Computed values

Stillinger-Weber (force field) predicts that HgS (Cm) has a volume per atom of 25.1 A^3/atom. In the lab, HgS (F-43m) shows a volume of 25.05 Å³/atom (diffraction). HSE06 hybrid DFT gives a hexagonal CaMg3Cu3(0001) slab (#176) (10.6 Å thick film) a D(E) averaged from about 0.2 eV below to about 0.2 eV above EF of 0.376 states/eV per atom. r2SCAN meta-GGA predicts that hexagonal TbCuGe (#186) has a magnetic moment per atom of 2.01 μB/atom. r2SCAN meta-GGA gives an orthorhombic ZrNiSi(100) slab (#44) (9.8 Å thick film) an E_vac − EF of 4.27 eV. DFT-LDA gives a cubic Y2PdGa(110) slab (#225) (7.4 Å thick film) an E_vac − EF of 3.77 eV. DFT (PBEsol) predicts that neutral V_Ta in cubic HfTaAl4 (#216) (24-atom supercell) has a D(E) averaged from about 0.4 eV below to about 0.4 eV above EF of 0.515 states/eV per atom. PET-OMat-S (machine-learned potential) gives tetragonal Co4Pt (#87) a ΔEf of -0.04 eV/atom. DD-r2SCANH gives neutral V_O (site 2 of 4) in triclinic Cs2Li2TiO4 (#2) (36-atom supercell) a calculated widest gap in the density of states around EF of 3.975 eV and a calculated gap between the highest occupied and lowest unoccupied levels of 3.183 eV.